Benchmark for EuPdPb (Pnma)

Net moment: calculated: GGA-PBE 2.32 μB/atom; PBE+U 2.377 μB/atom | measured: 2.133 μB (saturation moment per atom, powder, in a saturating field, 3 K, vibrating sample magnetometry at 80 kOe)